[r2SCAN+rVV10] ordered Mg₀.₁₂₅Cd₀.₃₇₅Zn₀.₅O (Cm), neutral V(Zn) center (site 3 of 3), 32-atom host supercell, chemical potentials taken from the elemental phases (remark: doubtful: it includes the strain energy of another functional's geometry): ΔE_f = 6.33 eV
[rSCAN] V₂ScN₂Br (P6̄m2): DOS within ~0.4 eV of E_F = 0.697 states/eV per atom
[PBE0] Y₃C₂I (P3̄m1), neutral V(C) center, 24-atom supercell (remark: doubtful): total magnetic moment per cell = 0.500 Bohr magnetons, largest local magnetic moment (spin contribution) = 0.052 Bohr magnetons
[PW91] Ni₂Al₃, thin (0001)-oriented layer, approximately 10 Å thick, with Ti on the outermost Al sites: DOS within ~0.2 eV of E_F = 0.533 states/eV per atom
[rev-vdW-DF2] orthorhombic SnS (Pnma), two-dimensional (2D) nanosheet, 1L: electron affinity = 3.33 eV [expt.: SnS (Pnma): electron affinity 3.65 eV (single crystal, 300 K, XPS and IPES)]
[PBE] tetragonal InAgSe₂, (110) facet, film 8.8 angstroms in thickness: E_surf = 0.26 J m⁻²
[PBEsol] Al₆Te₂SSe₃, two-dimensional (2D) nanosheet (remark: doubtful: the cell and its end members may not have kept one structure): mixing enthalpy ΔH_mix with respect to Al₂TeSe and Al₂SSe in the same 2D structure = -11.11 meV per atom
[PBE] In, thin (001)-oriented layer, approximately 12 Å thick, with Ag on the outermost In sites: calculated E_gap = 0.00 eV
[PET-OMat-S (machine-learned potential)] Sc2FeCoO6 (R3): K_0 = 176 GPa
[LDA] alpha-MoSi2 (I4/mmm): DOS within ~0.2 eV of E_F = 0.086 states/eV per atom
[r2SCAN] beta-cristobalite SiO2 (I-42d), (110) surface, 8.9 Å film: calculated E_gap = 4.17 eV [expt.: bulk SiO2 (phase not stated): band gap 9.0 eV (300 K)]
[r2SCAN] TaAgS₃ (Cmcm): DOS within ~0.2 eV of E_F = 0.020 states/eV per atom
[MEAM (force field)] MnFeNi (Pmmm), (110) surface, 4.0 Å film: E_surf = 1.71 J m⁻²
[PBE] SiSbAsO₇ (P6₃): calculated E_gap = 2.11 eV
[PBEsol] quaternary Heusler CoFeVSi, neutral Co(V) center, 32-atom host supercell, chemical potentials taken from the elemental phases (remark: doubtful: it includes the strain energy of another functional's geometry): ΔE_f = 0.97 eV
[LDA] ordered W₀.₂₅Mo₀.₇₅Te₂ (Pmm2), neutral V(Mo) center (site 1 of 3), 24-atom host supercell, chemical potentials taken from the elemental phases (remark: doubtful: it includes the strain energy of another functional's geometry): ΔE_f = 3.32 eV
[r2SCAN] V₂CN (P4/mmm): DOS within ~0.2 eV of E_F = 0.656 states/eV per atom, average v_F = 4.574 10⁵ m/s
[PBE] AlTi₃ (P6₃/mmc), neutral V(Al) center, 24-atom simulation cell, Al-rich chemical potentials (remark: doubtful: it includes the strain energy of another functional's geometry): ΔE_f = 3.66 eV
[PBEsol] AlTaO4 (Cmc21): volume per atom = 11.9 Å³ per atom [expt.: AlTaO4 (C2/m): volume 11.73 Å³/atom (diffraction)]
[PBEsol] CsCl-type MnV, neutral Vac(V) center, 32-atom supercell (remark: doubtful: the average over energy may be far from the value at the Fermi level itself, and can even change the other way): DOS within ~0.4 eV of E_F = 0.656 states/eV per atom
[PBE] AlNaAsI (Fmmm), (110) facet, film 5.9 angstroms in thickness: E_surf = 0.18 J m⁻²
[PET-OMAD-S (machine-learned potential)] CrB-type YSi (Cmcm): volume per atom = 21.0 Å³ per atom
[PBEsol] ZrSiC₂ (R3m): electron effective mass = 0.48 mₑ
[r2SCAN] MgSiN₂ (P3m1), (112̄0) facet, film 7.8 angstroms in thickness (remark: doubtful: it includes the strain energy of another functional's geometry): E_surf = 1.08 J m⁻²